{"formula": "tetragonal VPbO2H", "sg": "P4/mmm, tetragonal", "case": "using the BaVO2H cell parameters", "xc": "hybrid DFT (HSE06)", "remark": "without LO-TO splitting", "highest Γ-point phonon frequency [cm^-1]": 984}
{"formula": "tetragonal Cs2KF3", "sg": "I4/mmm, tetragonal", "xc": "DFT-PBEsol", "remark": "without LO-TO splitting", "highest Γ-point phonon frequency [cm^-1]": 280}
{"formula": "monoclinic ordered In0.5Al0.5Se", "sg": "C2/c, monoclinic", "xc": "DFT-PBEsol", "remark": "without LO-TO splitting", "highest Γ-point phonon frequency [cm^-1]": 404}
{"formula": "tetragonal AlSc2CaO", "sg": "P4/mmm, tetragonal", "xc": "SevenNet-0 (machine-learned potential)", "remark": "without LO-TO splitting", "highest Γ-point phonon frequency [cm^-1]": 305}
{"formula": "tetragonal MgPdYGe2", "sg": "I-4m2, tetragonal", "xc": "MACE-MPA-0 (machine-learned potential)", "remark": "without LO-TO splitting", "highest Γ-point phonon frequency [cm^-1]": 289}
{"formula": "tetragonal Fe2BaC2", "sg": "I4/mmm, tetragonal", "case": "+3% equibiaxial strain in (001), other strain components zero", "xc": "DFT (r2SCAN)", "remark": "without LO-TO splitting", "highest Γ-point phonon frequency [cm^-1]": 566}
{"formula": "LiZrRuAs", "sg": "F-43m", "xc": "DFT-PBEsol", "remark": "without LO-TO splitting", "highest Γ-point phonon frequency [cm^-1]": 396}
{"formula": "rhombohedral VBiSrBaO6", "sg": "R3, rhombohedral", "case": "using the BaSrBiSbO6 cell parameters", "xc": "DFT (r2SCAN)", "remark": "without LO-TO splitting", "highest Γ-point phonon frequency [cm^-1]": 762}
{"formula": "tetragonal LaMgNS", "sg": "P4/mmm, tetragonal", "xc": "DFT (r2SCAN)", "remark": "without LO-TO splitting", "highest Γ-point phonon frequency [cm^-1]": 294}
{"formula": "CrPb2", "sg": "P6422", "xc": "PET-OMat-S (machine-learned potential)", "remark": "without LO-TO splitting", "highest Γ-point phonon frequency [cm^-1]": 95}
{"formula": "monoclinic BiSbSTeSe", "sg": "Cm, monoclinic", "case": "biaxial ε_∥ = +1%, (100) plane", "xc": "rVV10", "remark": "without LO-TO splitting", "highest Γ-point phonon frequency [cm^-1]": 211}
{"formula": "BeCdGe2As4", "sg": "I-4", "case": "-2% uniaxial strain along [001]", "xc": "hybrid DFT (HSE06)", "remark": "without LO-TO splitting", "highest Γ-point phonon frequency [cm^-1]": 481}
{"formula": "trigonal WNbSSe3", "sg": "P3m1, trigonal", "case": "biaxial ε_∥ = +0.8%, (0001) plane", "xc": "rVV10", "remark": "without LO-TO splitting", "highest Γ-point phonon frequency [cm^-1]": 356}
{"formula": "TiMnRhPb", "sg": "F-43m", "xc": "MACE-MPA-0 (machine-learned potential)", "remark": "without LO-TO splitting", "highest Γ-point phonon frequency [cm^-1]": 197}
{"formula": "YNiCdSi2", "sg": "I-4m2", "case": "on the lattice of YNiZnSi2", "xc": "MACE-MPA-0 (machine-learned potential)", "remark": "without LO-TO splitting", "highest Γ-point phonon frequency [cm^-1]": 540}
{"formula": "tetragonal Sn3AgSr", "sg": "I4mm, tetragonal", "xc": "hybrid DFT (HSE06)", "remark": "without LO-TO splitting", "highest Γ-point phonon frequency [cm^-1]": 175}
{"formula": "trigonal Ru2SrO6", "sg": "P-31m, trigonal", "case": "biaxial ε_∥ = -4.5%, (0001) plane", "observed": "unstrained Ru2SrO6 (layered hexagonal, Ru honeycomb, P-31m): highest zone-centre phonon = 632.5 cm⁻¹ (powder, 300 K, polarized Raman)", "xc": "DFT (LDA)", "remark": "without LO-TO splitting", "highest Γ-point phonon frequency [cm^-1]": 649}
{"formula": "trigonal ZnLiRbF6", "sg": "P312, trigonal", "case": "using the RbLiHgF6 cell parameters", "xc": "DFT (r2SCAN)", "remark": "without LO-TO splitting", "highest Γ-point phonon frequency [cm^-1]": 466}
{"formula": "trigonal AlSiCN", "sg": "P3m1, trigonal", "xc": "DFT (r2SCAN)", "remark": "without LO-TO splitting", "highest Γ-point phonon frequency [cm^-1]": 802}
{"formula": "monoclinic NbW2Ta2", "sg": "C2/m, monoclinic", "xc": "hybrid DFT (HSE06)", "remark": "without LO-TO splitting", "highest Γ-point phonon frequency [cm^-1]": 215}
{"formula": "tetragonal B2NP", "sg": "P-4m2, tetragonal", "xc": "hybrid DFT (HSE06)", "remark": "without LO-TO splitting", "highest Γ-point phonon frequency [cm^-1]": 953}
{"formula": "tetragonal PtNiCu2", "sg": "P4/mmm, tetragonal", "xc": "DFT (r2SCAN)", "remark": "doubtful; without LO-TO splitting", "highest Γ-point phonon frequency [cm^-1]": 247}
{"formula": "orthorhombic Ga2InSbAs4", "sg": "Pmm2, orthorhombic", "xc": "DFT-PBEsol", "remark": "without LO-TO splitting", "highest Γ-point phonon frequency [cm^-1]": 241}
{"formula": "tetragonal CuNa2RbO2", "sg": "I4/mmm, tetragonal", "xc": "AM05", "remark": "without LO-TO splitting", "highest Γ-point phonon frequency [cm^-1]": 614}